Simulation summary

Na₈CrAs₄ (sodium chromium arsenide) (Fd-3m)
functional: PBE
a-axis lattice constant: 13.77 angstrom

Gd4NiGa12 (Im-3m)
functional: PBE+U
a-axis lattice constant: 8.649 angstrom

intermetallic Mn₂Fe₂CoNi₃ (P4mm), biaxial ε∥ = +3%, (001) plane
functional: PBEsol
a-axis lattice constant: 2.506 angstrom
cell length c: 13.75 angstrom
density: 8.783 g cm⁻³
average nearest-neighbour interatomic distance: 2.453 angstrom
min. Fe–1NN distance: 2.478 angstrom
longest Fe–neighbour distance in the first coordination sphere: 2.506 angstrom

HfTeF2 (P4/mmm), +2% biaxial strain in the (001) plane
functional: PBEsol
remark: doubtful
a-axis lattice constant: 4.186 angstrom
min. Hf–1NN distance: 2.093 angstrom
longest Hf–neighbour distance in the first coordination sphere: 2.093 angstrom

Mg₆ZnO₇ (magnesium zinc oxide) (R-3m)
functional: PBEsol
a-axis lattice constant: 2.985 angstrom
cell length c: 51.11 angstrom
density: 4.083 g cm⁻³
average nearest-neighbour interatomic distance: 2.105 angstrom
min. Mg–1NN distance: 2.092 angstrom
longest Mg–neighbour distance in the first coordination sphere: 2.109 angstrom

HgTe (P3221)
functional: PBE
a-axis lattice constant: 4.756 angstrom
cell length c: 10.44 angstrom
density: 7.997 g cm⁻³
average nearest-neighbour interatomic distance: 2.738 angstrom
min. Hg–1NN distance: 2.738 angstrom
longest Hg–neighbour distance in the first coordination sphere: 2.738 angstrom
expt.: HgTe (F-43m): density 8.17 g/cm³

cubic Rb₂SnBr₆, at 1 GPa
functional: PBEsol
a-axis lattice constant: 10.40 angstrom
density: 4.537 g cm⁻³
average nearest-neighbour interatomic distance: 2.844 angstrom
min. Sn–1NN distance: 2.606 angstrom
longest Sn–neighbour distance in the first coordination sphere: 2.606 angstrom
relative change in volume ΔV/V0: -6.102 %
expt.: Rb2SnBr6 (J1_1 (K2PtCl6 type), Fm-3m) at ambient pressure: a = 10.6 Å (diffraction)

LaPt5 (P6/mmm)
functional: PBEsol
a-axis lattice constant: 5.375 angstrom
cell length c: 4.369 angstrom
density: 16.93 g cm⁻³
average nearest-neighbour interatomic distance: 2.750 angstrom
expt.: a = 5.393, c = 4.388 Å

GaAl2B2N5 (Cm), +1% uniaxial strain along [001]
functional: PBEsol
a-axis lattice constant: 14.93 angstrom
b: 2.865 angstrom
cell length c: 4.225 angstrom
density: 4.124 g cm⁻³
average nearest-neighbour interatomic distance: 1.689 angstrom
min. N–1NN distance: 1.565 angstrom

SnWSe₄ (tin tungsten selenide) (P2/m)
functional: rev-vdW-DF2
remark: doubtful
a-axis lattice constant: 5.798 angstrom

Cr₂VTe₄ (chromium vanadium telluride) (C2/m), biaxial ε∥ = -1%, (001) plane
functional: PBEsol
a-axis lattice constant: 13.37 angstrom
b: 3.857 angstrom
cell length c: 6.859 angstrom
density: 7.172 g cm⁻³
average nearest-neighbour interatomic distance: 2.676 angstrom
min. Cr–1NN distance: 2.660 angstrom

Si₆CGe₅ (P3m1)
functional: PBEsol
a-axis lattice constant: 3.805 angstrom
cell length c: 18.72 angstrom
density: 3.845 g cm⁻³
average nearest-neighbour interatomic distance: 2.275 angstrom
min. Si–1NN distance: 1.899 angstrom
longest Si–neighbour distance in the first coordination sphere: 2.398 angstrom